Calculations on GeS2 in P42/nmc with PET-MAD-S 1.6+D3(BJ) (machine-learned potential) yield a volume of 22.4 Å³ per atom. In the lab, GeS2 (I-42d) shows a volume of 22.88 Å³/atom (diffraction).

With MACE-MPA-0 (machine-learned potential), we obtain for Ir2B3 in P63/mmc (remark: doubtful: it relaxed to a cell whose proportions differ from the given one's by over 8%) a bulk modulus of 298 GPa.

Calculations on Rh4Co5Ni in P-6m2 with BEEF-vdW (remark: doubtful: it includes the strain energy of another functional's geometry) yield a formation energy of 0.09 eV per atom.

With r2SCAN, we obtain for Cd3Zn3S2Se4 in Pm (biaxial ε∥ = -0.8%, (001) plane) a hole mass (harmonic mean over directions) of 0.346 m_e, an energy relative to the unstrained cell of 1.200 meV/atom and a mean in-plane stress, positive in tension of -0.863 GPa.

Calculations on In3NbO7 in C2221 with PBEsol yield a density of 6.625 g/cm³, a mean distance to the nearest neighbour of 2.061 Å, a lattice constant a of 7.428 Å, a lattice constant b of 10.30 Å, a lattice constant c of 7.199 Å and a mean distance from the In site to its first shell of neighbours of 2.275 Å.

Calculations on WCo3Si5 in I-4m2 with SCAN+rVV10 yield a volume of 13.0 Å³ per atom.

With r2SCAN+D3(BJ), we obtain for WMoSSe3 in Pm a hole mass (harmonic mean over directions) of 0.847 m_e.

With r2SCAN+SOC, we obtain for Zr6AlCrO2 in Amm2 (under an applied pressure of 8 GPa) a density of states within about 0.2 eV of the Fermi level of 0.655 states/eV per atom.

With rMS-RPBEl, we obtain for Lu3ScSb4 in Pm-3m ([111] axis strained by +3%, remaining dimensions unchanged) a uniaxial stress, positive in tension of 2.884 GPa.

With PET-OMat-S (machine-learned potential), we obtain for TaCoSi in P-42m a bulk modulus of 181 GPa.

Calculations on C6H8N10O10 in P-1 (+1% biaxial strain in the (001) plane) with r2SCAN+D3(BJ) yield a volume of 9.9 Å³ per atom. Experimentally, unstrained C6H8N10O10 (P-1) has a volume of 10.11 Å³/atom (173 K, diffraction).

With r2SCAN+SOC, we obtain for Zr4HfSiN2 in P-6m2 (biaxial ε∥ = +2.4%, (0001) plane) a density of states within about 0.2 eV of the Fermi level of 0.616 states/eV per atom, an energy relative to the unstrained cell of 16.55 meV/atom and a mean in-plane stress, positive in tension of 6.290 GPa.

Calculations on MoPt2Se5Te in Cm with rev-vdW-DF2 yield a volume of 22.9 Å³ per atom.

With PBEsol, we obtain for elemental iron in Fm-3m (under +2.4% shear between [001] and [110]) a mean distance to the nearest neighbour of 2.386 Å, a shortest distance from Fe to its first shell of neighbours of 2.386 Å and a longest distance from Fe to its first shell of neighbours of 2.427 Å.

With MACE-MPA-0 (machine-learned potential), we obtain for Cr2CdC in R3m a volume of 12.6 Å³ per atom.

Calculations on HgGa4As4Se in R3m with PET-MAD-S 1.6+D3(BJ) (machine-learned potential) (remark: without LO-TO splitting) yield a highest zone-center phonon of 276 cm⁻¹.

With r2SCAN+rVV10, we obtain for IrCo5Pt2 in Amm2 a magnetic moment of 1.42 μB per atom.

Calculations on La3Cu3Sb4 in I-43d (+1.5% biaxial strain parallel to (110), zero out-of-plane strain) with r2SCAN yield a median energy of the optical transitions of 2.369 eV, an energy relative to the unstrained cell of 5.631 meV/atom and a mean in-plane stress, positive in tension of 2.468 GPa.

With PBEsol+DMFT, we obtain for Sc3CoIn2 in P4/mmm (under an applied pressure of 10 GPa) a calculated band gap of 0.00 eV.

Calculations on ordered Mg0.5Cd0.5Se in R3m with optPBE-vdW yield a volume of 28.5 Å³ per atom.

Calculations on InAlPSb in P-4m2 (using the InGaPSb cell parameters) with PBEsol yield a bulk modulus of 61 GPa.

With PET-OMat-S (machine-learned potential), we obtain for In2Ag2Sn3 in I4/mmm a volume of 24.5 Å³ per atom.

Calculations on BeS in P-3m1 with rev-vdW-DF2 yield a volume of 15.7 Å³ per atom.

With PET-OMat-S (machine-learned potential), we obtain for Co2Cu3NiAl6 in Pm a volume of 12.5 Å³ per atom.